Calculated properties

With r²SCAN, we obtain for CdZnO2 (P3m1) ((0001) plane strained biaxially by +3%) an elastic strain energy of 10.09 meV per atom and a mean in-plane normal stress in the tension-positive convention of 3.658 GPa.

With PET-MAD-S 1.6 (machine-learned potential), we obtain for Mg3Cu5 (C222) (uniaxially strained by -2% along [001]) an average volume per atom of 13.9 Å3/atom.

Calculations on trigonal tellurium with r²SCAN yield a frequency of the lowest Γ-point optical mode (negative values denote imaginary frequencies) of 83.87 cm^-1.

With MACE-MPA-0 (machine-learned potential), we obtain for MgZn5O6 (Cm) a frequency of the lowest Γ-point optical mode (negative values denote imaginary frequencies) of 79.31 cm^-1.

Calculations on MoAsF (R3m) (uniaxially strained by +0.75% along [1-100]) with rVV10 (remark: doubtful) yield an electron effective mass of 1.01 m₀.

Calculations on Cu6SnGe (Pmm2) with PET-OMAD-S (machine-learned potential) yield an average volume per atom of 13.0 Å3/atom.

Calculations on CaCu5-type lanthanum pentanickel with PBE yield a mean density of states in a window of roughly ±0.2 eV centred on EF of 0.998 states/eV per atom, a spin polarisation in the vicinity of the Fermi level of -24.15 % and a largest local magnetic moment (spin contribution) of 0.315 μ_B.

Calculations on zinc-blende BP (F-43m) with GFN1-xTB (tight binding) yield a Hill-averaged shear modulus GH of 135.0 GPa, a Hill-averaged Young's modulus of 317.3 GPa, a total energy with respect to the P63/mmc structure of -515.6 meV per atom, a Voigt-Reuss-Hill Poisson ratio ν_VRH of 0.175 and a hardness (Vickers, empirical estimate) of 20.38 GPa. In experiments on it, the shear modulus is 157 GPa (polycrystal, derived from nanoindentation modulus and X-ray bulk modulus), the Young's modulus is 362 GPa (polycrystal, nanoindentation), the Poisson's ratio is 0.19 and the Vickers hardness is 33 GPa (indentation).

Calculations on ZnCd3Te4 (P-43m) with PBE yield an electron effective mass of 0.06 m₀.

With LDA, we obtain for ZrPtS4 (P2/m) a theoretical minimum direct band gap of 0.693 eV.

Calculations on WReS2Te2 (P-6m2) with PBEsol (remark: doubtful: it includes the strain energy of another functional's geometry) yield a formation enthalpy of -0.15 eV/atom.

With PBE+U, we obtain for VAlO3 (R-3) a formation enthalpy of -2.96 eV/atom.

Calculations on Ru2Pt (Immm) with PBE yield a mean density of states in a window of roughly ±0.2 eV centred on EF of 0.785 states/eV per atom and an average Fermi velocity of 5.042 10⁵ m/s.

Calculations on AlBNP (P-6m2) (-1% uniaxial strain along [11-20]) with PBE+D3(BJ) yield an elastic strain energy of 1.740 meV per atom and a uniaxial stress (tension positive) of -3.921 GPa.

With PBEsol, we obtain for Zr2VRu3Si3 (Amm2) ([001] axis strained by +4.5%, remaining dimensions unchanged) a mean nearest-neighbor separation of 2.550 Å, a minimum distance from Si to its nearest neighbors of 2.392 Å and a first-shell Si bond distance (max.) of 2.801 Å.

With LDA, we obtain for 2H-vanadium diselenide (P63/mmc) (in the TaSe2 lattice) a largest local magnetic moment (spin contribution) of 0.748 μ_B.